DFT results

ordered Mg$_{0.5}$Zn$_{0.5}$O in Cm (-1.6% isotropic strain within the (001) plane) was studied in PET-OMat-S (machine-learned potential), where its volume equals 12.1 Å3/atom.
Experiment gives NaBiS2 (alloy, Fm-3m) a band gap of 1.4 eV (nanostructure, optical absorption). Within LDA, sodium bismuth sulfide (NaBiS$_{2}$) in I4$_{1}$/amd ([110] axis strained uniaxially by -0.5%) is found to have a calculated band-gap energy of 0.68 eV.
Within MS0, CoRuZrHf in F$\bar{4}$3m is found to have a formation energy from the elements of -0.67 eV/atom.
β-tellurium trioxide (uniaxially strained by -2.4% along [0001], zero transverse strain) was studied in PBEsol, where its m$_{h}$* (harmonic average over directions) equals 2.305 m0, its strain energy equals 5.564 meV/atom and its uniaxial tensile stress (negative in compression) equals -6.418 GPa.
Y$_{3}$Se$_{2}$ in R$\bar{3}$m was studied in PBEsol, where its formation energy from the elements equals -1.47 eV/atom.
CO2 in R-3c (at 2 GPa) was studied in HSE06+D3, where its calculated minimum vertical band gap equals 8.669 eV.
Within PBEsol, Ba2AgLiTe2F2 in P-4m2 is found to have an elastic-constant Debye temperature T$_{D}$ of 224.6 K.
In5GaP3Sb3 in Pmm2 was studied in HSE06, where its strong optical absorption onset E$_{onset}$ at 10 μm⁻¹ equals 1.987 eV, its reflectance R at λ = 589 nm equals 35.10 %, its optical constant n at 589 nm equals 3.814, its optical constant n at 193 nm equals 1.143 and its k (193 nm) equals 2.435.